Simulation summary

| formula | symmetry | case | theory | result | expt. |
|---|---|---|---|---|---|
| lithium metagermanate | Cmc2_1 | +0.5% biaxial strain in the (010) plane | PET-OMat-S+D3(BJ) (machine-learned potential) | volume 11 Å³ per atom | unstrained Li2GeO3 (Cmc21): volume 10.66 Å³/atom (diffraction) |
| CoNiBr4 | - | 2D slab | WC | net magnetic moment 0.8 μB per atom | - |
| Mg2ZrSiO6 | R3 | - | DFT (PBE) | formation energy -2.8 eV per atom | - |
| ordered Hf0.5Zr0.5GeO4 | Pmmm | - | MACE-MPA-0 (machine-learned potential) | volume 12 Å³ per atom | - |
| Mn3Ir | P6_3/mmc | +2.4% biaxial strain in the (10-10) plane | PW91 | density of states within about 0.2 eV of the Fermi level 1.156 states/eV per atom; energy relative to the unstrained cell 21.59 meV/atom; mean in-plane stress, positive in tension 12.05 GPa | - |
| ordered Na0.5Li0.5TaO3 | R32 | - | SevenNet-l3i5 (machine-learned potential) | bulk modulus 134 GPa | - |
| Sr3HfTiO7 | I4mm | +1.2% biaxial strain in the (001) plane | DFT (r2SCAN) | volume 14 Å³ per atom | - |
| CoNiCu2 | R-3m | - | MACE-MPA-0 (machine-learned potential) | elastic constant C44 59.57 GPa; Poisson's ratio (Hill average) 0.304; longitudinal speed of sound in a polycrystal 5.436 km/s; transverse speed of sound in a polycrystal 2.886 km/s; elastic Debye temperature 427.1 K | - |